Simulation summary

According to r2SCAN, orthorhombic Ta₃GaB in Cmcm has a magnetic moment of 0.00 μB/atom. According to r2SCAN+rVV10, the (110) surface of orthorhombic C₃S₂ in Cmce has a surface energy of 0.12 J/m2. According to r2SCAN, YMoN2 in P63/mmc (no spin) has a volume of 11.8 Å³/atom. At the r2SCAN level, rhombohedral Pt₃Cd₂Ga in R3̄m shows a density of 14.23 g/cm³, an energy above competing phases of -6 meV/atom, a cohesive energy of 4.18 eV/atom and a states at Fermi level of 0.23 per eV per atom. According to r2SCAN, against HSE06's band edges, a missing O atom in trigonal MgGeTeO₆ in P3̄1c has a defect's donor level, below the conduction-band bottom of 2.50 eV and a defect's deepest level, from the nearer band edge of 2.23 eV. According to a learned potential, in random cells that it relaxed and DFT didn't, hexagonal TbMgAg in P6̄2m (pair: Ag Mg) has an ordering energy by a learned potential, in cells that it relaxed and DFT didn't of 116 meV per atom. At the HSE06 level, hexagonal Ba₈Zn₇Pd(CO₃)₈F₁₆ in P6̄ shows a calculated band gap of 2.93 eV. According to r2SCAN, Hf2Ga in I4/mcm has a formation energy of -0.47 eV/atom. According to r2SCAN+rVV10, Y2P4O13 in C2/c has a volume of 12.8 Å³/atom. As measured, Y2P4O13 (C2221) has a volume of 13.56 Å³/atom (diffraction). According to r2SCAN, hexagonal HfIr₃B₄ in P6₃/m has a magnetic moment of 0.00 μB/atom. According to r2SCAN, tetragonal Hf₅Hg₃ in P4/mmm has a formation energy of -0.15 eV/atom. According to r2SCAN, hexagonal TmFe₄B in P6/mmm has a formation energy of -0.20 eV/atom. According to r2SCAN+U, CrVW2O8 in C2/m has a largest atomic moment of 2.48 μB, a magnetisation of 0.63 T and a lead of parallel spins over the best other order of 6 meV per magnetic atom. At the HSE06 level, orthorhombic Cs₁₂FeIr₃F₂₈ in Immm (remark: the magnetic order is undecided) shows a largest atomic moment of 4.12 μB, a magnetisation of 0.01 T and a lead of parallel spins over the best other order of 0.0 meV per magnetic atom. According to the study of a defect (r2SCAN+rVV10, against HSE06's band edges), a Mo-on-Zr antisite defect in monoclinic ZrMo₂O₈ in C2/m has a defect's formation energy in mid-gap, under the growth that favours it of -0.29 eV. According to r2SCAN, the (015) surface of orthorhombic Hf₃Cu₄Ga₄ in Immm has a work function of 4.30 eV. According to r2SCAN, YTaC2 in Pnma has a formation energy of -0.60 eV/atom. At the r2SCAN level, tetragonal MnFeAl in P4/nmm shows a magnetic moment of 0.00 μB/atom. According to HSE06, tetragonal Ag₁₆GaAl₇B₈O₃₂ in I4̄ has a volume of 10.9 Å³/atom. According to r2SCAN, tetragonal CeRh₄B₄ in P4₂/nmc has a largest atomic moment of 0.58 μB, a magnetisation of 0.00 T, a size of the spin polarisation at Fermi level of 0.00 % and a lead of parallel spins over the best other order of -14 meV per magnetic atom. According to r2SCAN+rVV10, the (201) surface of monoclinic Bi₅S₇ in C2/m has a surface energy of 0.29 J/m2. At the r2SCAN level, trigonal KZnGaF₆ in P312 shows a share of the equilibrium shape on {0001} of 10.5 %. At the r2SCAN level, triclinic Hf₇Ir(P₂O₇)₈ in P1 (remark: the magnetic order is undecided) shows a magnetic moment of 0.01 μB/atom. At the r2SCAN level, cubic BaSrInSbO₆ in F4̄3m shows a density-of-states mass of the electrons of 0.23 mₑ, a density-of-states mass of the holes of 6.17 mₑ, an electrons' least distance to the next band, among the states near their edge of 3.72 eV, an electron mass in the lightest direction of 0.23 mₑ, an electron mass in the heaviest direction of 0.23 mₑ and a distance from the electrons' edge to the other spin's of 0.00 eV.